| crystal | space group | system | functional | remark | E_form [eV atom⁻¹] | experiment |
|---|---|---|---|---|---|---|
| NaO3Br | #198 | - | DFT-LDA | doubtful: it includes the strain energy of another functional's geometry | -0.95 | formation enthalpy = -334.1 kJ/mol (298.15 K, National Bureau of Standards evaluation of thermochemical measurements) |
| YMn6Ge6 | #191 | - | MACE-MPA-0 (machine-learned potential) | - | -0.35 | - |
| Bi2Sb2Se3Te3 | #6 | - | DFT-LDA | doubtful: it includes the strain energy of another functional's geometry | -0.22 | - |
| CsRb3Pt2Cl12 | P-4m2 | - | MACE-MPA-0 (machine-learned potential) | - | -1.37 | - |
| Sc2GeSiO7 | #8 | - | r2SCAN meta-GGA | doubtful: it includes the strain energy of another functional's geometry | -3.13 | - |
| Ta2W3Ge2Si8 | #42 | - | SevenNet-l3i5 (machine-learned potential) | - | -0.29 | - |
| PdTeSe | P3m1 | - | r2SCAN meta-GGA | - | -0.33 | - |
| Na2AgAl3O6 | C2/m | - | MACE-MPA-0 (machine-learned potential) | - | -2.39 | - |
| InGaAl2O6 | Cm | - | DFT (PBEsol) | doubtful: it includes the strain energy of another functional's geometry | -2.38 | - |
| WSSe | #164 | sheet, 1-layer-thick film | MACE-MPA-0 (machine-learned potential) | doubtful: it includes the strain energy of another functional's geometry | -0.69 | - |
| luzonite-type In3GaAs4 | P-43m | - | DFT (PBEsol) | - | -0.22 | - |
| HfZr2N3 | #164 | - | PET-OMat-S (machine-learned potential) | - | -1.82 | - |
| Na3SbO3 | #217 | - | DFT (PBE) | doubtful: it includes the strain energy of another functional's geometry | -1.57 | - |
| α-tantalum hemicarbide | #164 | - | DFT (PBE) | doubtful: it includes the strain energy of another functional's geometry | -0.64 | formation enthalpy = -200 kJ/mol (give or take 0.033, derived from data at 1,740 to 1,900 K, at 298 K, from equilibrium pressures of CO) |
| MgZnSiO4 | C2/m | - | MACE-MPA-0 (machine-learned potential) | - | -2.47 | - |
| tetragonal zirconium dioxide | - | - | DFT (PBE) | doubtful: it includes the strain energy of another functional's geometry | -3.41 | ZrO2 (phase not stated): formation enthalpy = -1084.4 kJ/mol |
| In5P3Sb2 | R3m | - | PBE+D3(BJ) | doubtful: it includes the strain energy of another functional's geometry | -0.08 | - |
| FeMn | Pm-3m | - | DFT (PBEsol) | - | 0.09 | - |
| V3Al3Bi2Sb | C2 | - | PET-OMat-S (machine-learned potential) | - | 0.16 | - |
| BaSrZr2O6 | Imm2 | - | DFT (PBEsol) | - | -3.39 | - |
| InGaBAs3 | #156 | - | PET-MAD-S 1.6 (machine-learned potential) | - | -0.05 | - |
| InScAl2O6 | P21/c | - | MACE-MPA-0 (machine-learned potential) | - | -2.75 | - |
| BaPbV2Se6 | P-6m2 | - | DFT (PBE) | - | -0.81 | - |
| Na4MgTe2Br2 | I4/mmm | - | DFT-LDA | - | -1.18 | - |
| Hg4Mg5ZnS4Te6 | #6 | - | r2SCAN meta-GGA | doubtful: it includes the strain energy of another functional's geometry | -0.69 | - |
| ordered Cd0.25Zn0.75O | #6 | - | r2SCAN meta-GGA | - | -1.51 | - |
| Sn2Ge2Se3Te | #6 | - | rev-vdW-DF2 | - | -0.30 | - |
| titanium monosilicide (TiSi) | #65 | - | revPBE | doubtful: it includes the strain energy of another functional's geometry | -0.50 | TiSi (Pnma): formation enthalpy = -39.2 kcal/mol (298 K) |
| tantalum(V) nitride (Ta3N5) | #63 | - | DFT (PBEsol) | - | -1.18 | formation enthalpy = -849.8 kJ/mol (powder, high-temperature oxide melt drop solution calorimetry) |
| ScCl3 | R-3 | - | PET-OMat-S+D3(BJ) (machine-learned potential) | - | -2.42 | formation enthalpy = -925.1 kJ/mol (298 K) |
| cubic aluminum arsenide | - | - | PBE+D3 | doubtful: it includes the strain energy of another functional's geometry | -0.51 | formation enthalpy = -116.3 kJ/mol, or -0.6027 eV/atom (298.15 K) |
| Ti2SiGe | P-6m2 | - | revPBE | doubtful: it includes the strain energy of another functional's geometry | -0.37 | - |